Simulation summary

Ba3CS (P-1), compare: mixture by RPBE → GGA-RPBE atomic volume 42.08 Å^3/atom, energy of formation E$_{f}$ at the RPBE level -0.808 eV atom⁻¹, largest atomic magnetic moment calculated with the RPBE functional 0.09 Bohr magnetons
Ta$_{30}$Ir$_{7}$Cu$_{3}$ (Pmmm), compare: mixture by RPBE → GGA-RPBE atomic volume 17.41 Å^3/atom, energy of formation E$_{f}$ at the RPBE level -0.305 eV atom⁻¹
calcium dicarbide (I4/mmm), compare: mixture by RPBE → GGA-RPBE atomic volume 16.88 Å^3/atom, energy of formation E$_{f}$ at the RPBE level -0.002 eV atom⁻¹; vs lab value: formation enthalpy -62.7 kJ/mol (298 K); CaC2 (P-1): volume 16.32 Å³/atom (diffraction)
TiCo3 (I4/mmm), compare: mixture by RPBE → GGA-RPBE atomic volume 12.19 Å^3/atom, energy of formation E$_{f}$ at the RPBE level -0.180 eV atom⁻¹, largest atomic magnetic moment calculated with the RPBE functional 1.34 Bohr magnetons; vs lab value: TiCo3 (Pm-3m): volume 11.80 Å³/atom (diffraction)
Nb$_{2}$MoSi$_{2}$ (P4/mbm), compare: mixture by RPBE → GGA-RPBE atomic volume 15.71 Å^3/atom, energy of formation E$_{f}$ at the RPBE level -0.543 eV atom⁻¹
CeCoB$_{4}$ (Pbam), compare: structure by RPBE → GGA-RPBE atomic volume 10.09 Å^3/atom, energy of formation E$_{f}$ at the RPBE level -0.527 eV atom⁻¹, largest atomic magnetic moment calculated with the RPBE functional 0.00 Bohr magnetons
Li4CoFeS4 (P1), compare: mixture by RPBE → GGA-RPBE atomic volume 16.92 Å^3/atom, energy of formation E$_{f}$ at the RPBE level -0.804 eV atom⁻¹, largest atomic magnetic moment calculated with the RPBE functional 2.86 Bohr magnetons
Ba3FeTiN4 (C2/c), compare: mixture by RPBE → GGA-RPBE atomic volume 20.70 Å^3/atom, energy of formation E$_{f}$ at the RPBE level -0.756 eV atom⁻¹, largest atomic magnetic moment calculated with the RPBE functional 2.04 Bohr magnetons
Fe$_{2}$TaSi (Fm-3m), compare: mixture by RPBE → GGA-RPBE atomic volume 12.76 Å^3/atom, energy of formation E$_{f}$ at the RPBE level -0.378 eV atom⁻¹, largest atomic magnetic moment calculated with the RPBE functional 0.97 Bohr magnetons
BaRh$_{2}$Si$_{2}$ (I4/mmm), compare: structure by RPBE → GGA-RPBE atomic volume 21.34 Å^3/atom, energy of formation E$_{f}$ at the RPBE level -0.838 eV atom⁻¹
Cr2CoGa (P-3m1), compare: mixture by RPBE → GGA-RPBE atomic volume 12.73 Å^3/atom, energy of formation E$_{f}$ at the RPBE level -0.077 eV atom⁻¹, largest atomic magnetic moment calculated with the RPBE functional 2.63 Bohr magnetons
rock-salt columbium carbide, compare: mixture by RPBE → GGA-RPBE atomic volume 11.42 Å^3/atom, energy of formation E$_{f}$ at the RPBE level -0.504 eV atom⁻¹; vs lab value: volume 11.16 Å³/atom (diffraction), formation enthalpy -138.1 kJ/mol, or -0.7157 eV/atom (cubic, 298 K)
Ti2B (I4/mcm), compare: mixture by RPBE → GGA-RPBE atomic volume 13.00 Å^3/atom, energy of formation E$_{f}$ at the RPBE level -0.389 eV atom⁻¹
Ti2NiB3 (Cmcm), compare: mixture by RPBE → GGA-RPBE atomic volume 9.76 Å^3/atom, energy of formation E$_{f}$ at the RPBE level -0.866 eV atom⁻¹
Mg2Mo3O8 (P63mc), compare: elements by RPBE → GGA-RPBE atomic volume 11.52 Å^3/atom, energy of formation E$_{f}$ at the RPBE level -2.058 eV atom⁻¹; vs lab value: volume 10.93 Å³/atom (293 K, diffraction)
pyrite-type osmium ditelluride, compare: structure by RPBE → GGA-RPBE atomic volume 22.96 Å^3/atom, energy of formation E$_{f}$ at the RPBE level 0.006 eV atom⁻¹; vs lab value: volume 21.81 Å³/atom (diffraction)